DFT results

When the (10-10) face of Li2NaH3 [P-3m1] (film thickness 13.1 Å) is calculated with PBEsol, the computed min. direct gap is 2.781 eV.
Experiment gives SnCdO3 (R-3) a band gap of 3.07 eV (ilmenite). When ilmenite SnCdO3 is calculated with vdW-DF-cx, the computed min. direct gap is 1.202 eV.
When a two-dimensional (2D) nanosheet of ordered MoS1.5Se0.5 [Pm] (2L) is calculated with HSE06@PBE, the computed min. direct gap is 1.693 eV.
Experimentally, bulk Bi2Te3 (R-3m) has a smallest direct gap of 0.18 eV. When a two-dimensional (2D) nanosheet of Bi2Te3 [R-3m] (1L) is calculated with PBE+D3(BJ), the computed min. direct gap is 1.323 eV.
We ran HSE06 on the (110) surface of MgPb4SnS6 [P2/m] (10.8 Å film) and found that its computed min. direct gap is 1.177 eV.
We ran HSE06@PBE on the (100) surface of SnGeO4 [Cmmm] (12.9 Å film) and found that its computed min. direct gap is 2.370 eV.
As measured, bulk ZrO2 (monoclinic, P21/c) has a smallest direct gap of 5.3 eV (electron energy loss spectroscopy). When the (010) surface of monoclinic ZrO2 [P21/c] (7.8 Å film) is calculated with HSE06 (remark: doubtful: the cell's symmetry or starting geometry may have kept it from a lower structure), the computed min. direct gap is 3.123 eV.
When the (11-20) surface of BaAg2S2 [P-3m1] (6.5 Å film) is calculated with PBE, the computed min. direct gap is 1.209 eV.
When a two-dimensional (2D) nanosheet of BiSn2Sb3Te8 [Cm] (2L) is calculated with rev-vdW-DF2, the computed min. direct gap is 0.380 eV.
When the (11-20) face of NbLiO2 [P6_3/mmc] (film thickness 4.3 Å) is calculated with HSE06, the computed min. direct gap is 0.692 eV.
When a two-dimensional (2D) nanosheet of TiZnAs2S8 [C2] (1L) is calculated with HSE06, the computed min. direct gap is 1.357 eV.
In the lab, Si3N4 (cubic spinel, Fd-3m) shows a band gap of 4.8 eV (powder, soft X-ray absorption and emission spectroscopy). When β-Si3N4 is calculated with PBE+D3(BJ), the computed min. direct gap is 4.372 eV.
We ran PBE on the (110) face of rock-salt BaTe [Fm-3m] (film thickness 14.7 Å) and found that its computed min. direct gap is 1.838 eV.
We ran LDA on a sheet of As4S3Se3 [Cm] (2 layers) and found that its computed min. direct gap is 0.830 eV.
When tetragonal ZrOS is calculated with PBE0, the computed min. direct gap is 2.363 eV.
We ran HSE06@PBE on ordered GeSe0.5Te0.5 [P2_1/m] and found that its computed min. direct gap is 0.494 eV.